DFT results

Crystal, Space group, System, experimental value, Theory, Remark, Result
Bi1 Sb1 Se1 Te2, No. 10, -, -, PET-OMat-S+D3(BJ) (machine-learned potential), -, VRH shear modulus G 16.47 GPa; modulus of elasticity (Hill average) 42.54 GPa; Poisson's ratio ν_H in the Hill approximation 0.292
Bi2 Cu2 O2 S1 Se1, No. 99, "uniaxial ε_[001] = +2.4%, ε_⊥ = 0", "unstrained BiCuOS0.5Se0.5 (alloy, P4/nmm): band gap 0.89 eV (infrared diffuse reflectance)", HSE06+D3(BJ), -, computed band gap 1.4 eV
Ba1 Pb1 S4 Sr2, No. 10, -, -, PET-OMAD-S (machine-learned potential), -, compression modulus 50 GPa
In2Ga2N3Sb, Amm2, -, -, PET-MAD-S 1.6 (machine-learned potential), -, cell volume per atom 17 A^3/atom
Gd2Si2O7, C2/m, -, -, MACE-MPA-0 (machine-learned potential), without LO-TO splitting, top zone-centre optical mode 1020 cm⁻¹
P1 Rb1 S1 Se2, No. 71, -, -, HSE06 hybrid DFT, -, min. optical phonon freq. at Γ (imag. as negative) 19.41 cm⁻¹
BaYZn2Ge2, P-3m1, -, -, GGA-PBEsol, -, ρ(300 K) 67 uOhm cm
Au3 Hf1 Pd1 Sc1, No. 44, -, -, vdW-DF-cx, -, density of states N(E) averaged over approximately E_F ± 0.4 eV 0.348 states/eV per atom
Hf4 In6 Mg1 Zn1, No. 12, -, -, optPBE-vdW, -, computed band gap 0.0 eV
Au1 Cr1 S2, No. 166, +2% isotropic strain within the (10-10) plane, -, r2SCAN+rVV10, -, magnetic moment per atom 0.0 μB per atom
Al1 As1 In1 P1, No. 25, [001] axis strained uniaxially by -1.5%, -, GFN1-xTB (tight binding), without LO-TO splitting, top zone-centre optical mode 398 cm⁻¹
HfPt3S6Se2, P3m1, -, -, DSH, -, computed band gap 0.8 eV
As3 Ga2 Na6 P1, No. 8, -, -, GGA-PBEsol, -, conduction-band effective mass 0.10 m₀
TiNbV4, F-43m, -, -, PET-OMat-S (machine-learned potential), -, C11 162.4 GPa; C12 143.4 GPa; C44 0.02 GPa
In2 S5 Se1 Y2, No. 8, -, -, r2SCAN+D3(BJ), -, average Se nearest-neighbor distance 2.760 Å; average S nearest-neighbor distance 2.502 Å
Ag1 F6 Li1 Pb1, No. 149, -, -, optB88-vdW, -, cell volume per atom 15 A^3/atom
Nb3 Ru1, No. 225, -, -, r2SCAN+rVV10, -, cell volume per atom 17 A^3/atom
InAlSb2, P-4m2, -, -, revTPSS, -, computed band gap 0.7 eV
Cu2 Mg1 Sc1, No. 123, -, -, GGA-PBEsol, -, C13 63.16 GPa; C33 118.7 GPa; C44 51.73 GPa; direction-averaged Drude plasma frequency 5.860 eV; Drude ħω_p (ab-plane component) 5.686 eV; Drude plasma energy ħω_p along the c axis 6.193 eV
Mg2 S1 Se2 Zn1, No. 156, -, -, PET-MAD-S 1.6 (machine-learned potential), -, cell volume per atom 24 A^3/atom
Mg1 O3 Si1, No. 155, -, "Mg1 O3 Si1 (enstatite, Pbca): Debye temperature 719 K", GGA-PBEsol, -, θ_D from the mean sound velocity 933.4 K
Cs1 Rb1 Se4 Y2, No. 187, -, -, GGA-PBEsol, without LO-TO splitting, top zone-centre optical mode 225 cm⁻¹
H4 Pd1 Sr1, No. 71, shear strain of +1.5% between the [001] and [100] directions, -, vdW-DF2, without LO-TO splitting, top zone-centre optical mode 1831 cm⁻¹
Mg1 Po1, No. 216, -, -, GGA-PBEsol, -, cell volume per atom 36 A^3/atom
Al1 Fe9 Zn2, No. 164, -, -, r2SCAN meta-GGA, -, magnetic moment per atom 1.9 μB per atom
Co1 V5, No. 65, -, -, vdW-DF3-opt1, -, density of states N(E) averaged over approximately E_F ± 0.2 eV 0.991 states/eV per atom
Be1 Hg2 Se5 Zn2, No. 119, [100] axis strained uniaxially by +1.2%, -, N12-SX, -, computed lowest direct band-gap energy E_dir 1.349 eV
Cs2 Ge1 Hg1 Se4, No. 82, -, -, GGA-PBEsol, -, θ_D from the mean sound velocity 115.6 K
Ag1 Au1 Mg1 Zr1, No. 216, -, -, r2SCAN+SOC, -, cell volume per atom 19 A^3/atom
Ta5 V2, No. 166, -, -, PET-OMAD-S (machine-learned potential), -, compression modulus 173 GPa
Fe5Ga, C2/m, +0.8% uniaxial strain along [010], -, PET-OMat-S (machine-learned potential), -, min. optical phonon freq. at Γ (imag. as negative) 126.6 cm⁻¹
F6 Sr1 Te1, No. 12, -, -, r2SCAN meta-GGA, -, "min. optical phonon freq. at Γ (imag. as negative) -25.22 cm⁻¹; relative permittivity ε_r (electronic contribution, averaged over directions) 2.055; mean long-wavelength refractive index 1.433"